First-principles data

We ran PBEsol on GeSi6C (space group R3m) (+0.8% uniaxial strain along [1-100]) and found that its lowest optical-branch frequency at the BZ center (negative for an imaginary mode) is 82.61 cm⁻¹.
When rhombohedral CoNi₃ (space group R-3m, #166) ((0001) biaxial strain, ε = +1.6%) is calculated with HSE06, the cell volume per atom is 11.8 A^3/atom.
We ran HSE06 on wurtzite CdS (sheared by +1.5% between the [0001] and [1-100] axes) and found that its computed lowest direct bandgap is 1.981 eV. As measured, unstrained CdS (P63mc) has a band gap of 2.4 eV (295 K).
We ran PBEsol on Zn3V2O8 (space group P-1) (at 10 GPa) (remark: doubtful: the cell isn't fully relaxed) and found that its cell volume per atom is 10.4 A^3/atom.
When hexagonal Cs₂CdZnP₂ (space group P-6m2, #187) is calculated with PBEsol, the Hill shear modulus is 21.62 GPa, the E_VRH is 53.69 GPa, the c11 is 86.72 GPa, the c12 is 32.17 GPa and the c13 is 9.99 GPa.
We ran PET-MAD-S 1.6 (machine-learned potential) on HfO2 (space group Pca21) (-1.5% uniaxial strain along [001]) and found that its E_strain is 3.021 meV per atom and its axial stress under uniaxial loading (tensile positive) is -5.573 GPa.
We ran N12-SX on rhombohedral MgGeN₂ (space group R3m, #160) ((10-10) plane strained biaxially by +3%, remaining dimensions unchanged) and found that its computed lowest direct bandgap is 1.332 eV. Experimentally, MgGeN2 (Pna21) has a band gap of 4.28 eV (film, optical transmittance).
We ran SevenNet-l3i5 (machine-learned potential) on monoclinic Li₂AlGaI₈ (space group C2, #5) (-0.75% uniaxial deformation along [001]) and found that its cell volume per atom is 44.4 A^3/atom.
When tetragonal Sr₄CoCuAg₂N₂ (space group I4/mmm, #139) is calculated with vdW-DF-cx, the density of states N(E) averaged over approximately EF ± 0.2 eV is 0.498 states/eV per atom, the near-EF spin polarization is -18.90 % and the largest single-site spin moment (m_max) is 1.018 μ_B.
When SrAg2SiS4 (space group I222) is calculated with r2SCAN, the computed lowest direct bandgap is 1.555 eV.
We ran r2SCAN+D4 on tetragonal Cs₂Mg₂PBi (space group P4mm, #99) and found that its mh* (harmonic average over directions) is 0.553 m_0.
When tetragonal Nb₂Pt₃ (space group I4/mmm, #139) is calculated with PBEsol, the B0 is 256 GPa.